Within DFT (LDA), CrIn [Fd-3m] is found to have a net spin moment of 0.00 μB/atom. orthorhombic CeRuCr [No. 74] was studied in PET-OMat-S (machine-learned potential) (remark: not the ground state), where its lowest optical phonon frequency at Γ (imaginary shown as negative) equals -91.64 cm^-1. In the lab, unstrained GaN (P63mc) shows a volume of 11.52 Å³/atom (diffraction). zinc-blende GaN [F-43m] (-2.4% uniaxial strain along [110]) was studied in MACE-MPA-0 (machine-learned potential), where its cell volume per atom equals 11.5 Å³ per atom. Within DFT (PBEsol), Mn2SeTe [Pmmn] (on the lattice of Cd2SeTe) is found to have an electronic density of states near the Fermi level (within about 0.2 eV) of 0.438 states/eV per atom, a spin polarisation of the electronic states near the Fermi level of 1.45 % and a maximum site-projected spin moment of 4.347 μ_B.